{"formula": "PbSnSe2", "sg": "P4/nmm", "case": "(100) surface, 6.5 Å film", "xc": "PBEsol", "calculated band gap E_g [eV]": 0.57}
{"formula": "F6 K2 Zr1", "sg": "C2/c", "xc": "PBEsol", "remark": "doubtful", "calculated band gap E_g [eV]": 5.85}
{"formula": "S3 Sb2", "case": "freestanding sheet", "xc": "HSE06@PBE", "calculated band gap E_g [eV]": 1.84}
{"formula": "fcc Pd(111) surface", "case": "film thickness 6.8 Å", "lab value": "bulk Pd (Fm-3m): band gap 0 eV (a metal, no gap)", "xc": "PW91", "calculated band gap E_g [eV]": 0.00}
{"formula": "ordered Hf0.5Zr0.25Ti0.25O2", "sg": "I-4", "xc": "PBE", "calculated band gap E_g [eV]": 3.48}
{"formula": "W4SSe7", "sg": "Cm", "case": "sheet, 1 layer", "xc": "HSE06@PBE", "calculated band gap E_g [eV]": 2.05}
{"formula": "NiSb2", "sg": "Pnnm", "case": "(010) surface, 9.5 Å film", "xc": "LDA", "calculated band gap E_g [eV]": 0.00}
{"formula": "Al5 W1(10-10) surface", "sg": "P6322", "case": "film thickness 12.8 Å", "xc": "r2SCAN", "calculated band gap E_g [eV]": 0.00}
{"formula": "Au1 Hf2(001) surface", "sg": "I4/mmm", "case": "film thickness 17.6 Å", "xc": "PBE", "calculated band gap E_g [eV]": 0.00}
{"formula": "GeO2", "case": "(101) film, about 7 Å thick", "xc": "LDA", "calculated band gap E_g [eV]": 2.11}
{"formula": "wurtzite AlN(10-10) surface", "case": "film thickness 13.5 Å", "lab value": "bulk AlN (wurtzite, P63mc): band gap 6.02 eV (298 K)", "xc": "PBE0@PBE", "calculated band gap E_g [eV]": 4.74}
{"formula": "tetragonal BaWO4(001) surface", "case": "film thickness 12.9 Å", "xc": "HSE06@PBE", "calculated band gap E_g [eV]": 6.27}
{"formula": "Al1 Ga2 N3(010) surface", "sg": "Imm2", "case": "film thickness 18.9 Å", "lab value": "Al1 Ga2 N3 (alloy, P63mc): band gap 4.09 eV (film, photoluminescence peak)", "xc": "PBE+D3(BJ)", "calculated band gap E_g [eV]": 2.23}
{"formula": "LiGe2N3", "sg": "Cmc21", "case": "(110) surface, 14.3 Å film", "lab value": "bulk LiGe2N3 (Cmc21): band gap 4.16 eV", "xc": "HSE06+D3(BJ)", "calculated band gap E_g [eV]": 3.89}
{"formula": "Co1 Ni1 Pd1 Si6(100) surface", "sg": "Imm2", "case": "film thickness 3.8 Å", "xc": "r2SCAN", "calculated band gap E_g [eV]": 0.00}
{"formula": "Sb2 Se2 Te1", "sg": "R3m", "case": "freestanding sheet, layer count 1", "xc": "HSE06", "calculated band gap E_g [eV]": 1.11}
{"formula": "Cu1 Ni1 Sb2(10-10) surface", "sg": "P-3m1", "case": "film thickness 10.5 Å", "xc": "PBEsol", "calculated band gap E_g [eV]": 0.00}
{"formula": "Ga1 Nb1 O4", "sg": "Cmmm", "xc": "HSE06@PBE", "calculated band gap E_g [eV]": 3.52}
{"formula": "rock-salt LiBr(001) surface", "case": "film thickness 16.2 Å", "lab value": "bulk LiBr (Fm-3m): band gap 7.9 eV", "xc": "SCAN", "calculated band gap E_g [eV]": 5.83}
{"formula": "Li1 O3 Ta1", "sg": "P4mm", "lab value": "Li1 O3 Ta1 (R3c): band gap 4.7 eV", "xc": "PBE0@PBE", "calculated band gap E_g [eV]": 4.74}
{"formula": "MgZn5O6", "sg": "P31m", "xc": "HSE06@PBE", "calculated band gap E_g [eV]": 2.98}
{"formula": "I1 K1 Mg1 Ni1 O6(11-20) surface", "sg": "P312", "case": "film thickness 5.2 Å", "xc": "r2SCAN", "remark": "doubtful: two programs disagree under PBEsol", "calculated band gap E_g [eV]": 0.50}
{"formula": "As1 Li1 O6 Sr3", "sg": "R-3c", "xc": "r2SCAN", "calculated band gap E_g [eV]": 3.62}
{"formula": "Hf1 O8 Ta2 W1", "sg": "P-1", "xc": "PBEsol", "calculated band gap E_g [eV]": 0.00}
{"formula": "Br1 Ge2 P1", "sg": "Pmn21", "xc": "rev-vdW-DF2", "remark": "doubtful: the k-points may have missed a band edge, or a crossing of bands", "calculated band gap E_g [eV]": 1.12}
{"formula": "Li2RhPtGa4", "sg": "R-3m", "case": "(10-10) surface, 5.0 Å film", "xc": "PBE", "calculated band gap E_g [eV]": 0.00}
{"formula": "Te5Se", "sg": "C2", "case": "(100) surface, 11.7 Å film", "xc": "HSE06@PBE", "calculated band gap E_g [eV]": 0.99}
{"formula": "C2 Mg1 O6 Sr1", "sg": "Pmc21", "xc": "HSE03", "calculated band gap E_g [eV]": 6.01}
{"formula": "Mo2 Nb1 W1(010) surface", "sg": "Cmmm", "case": "film thickness 6.7 Å", "xc": "PBE", "calculated band gap E_g [eV]": 0.00}
{"formula": "Ga3AlP4", "sg": "Amm2", "xc": "GW (G0W0@PBEsol)", "calculated band gap E_g [eV]": 2.15}
{"formula": "CuPt-ordered InP0.5As0.5(11-20) surface", "sg": "R3m", "case": "film thickness 6.3 Å", "xc": "HSE06", "calculated band gap E_g [eV]": 1.04}
{"formula": "Au1 Pd1", "case": "(11-20)-oriented film, thickness ~8 Å, Ag replacing the outermost Au atoms", "xc": "HSEsol", "calculated band gap E_g [eV]": 0.00}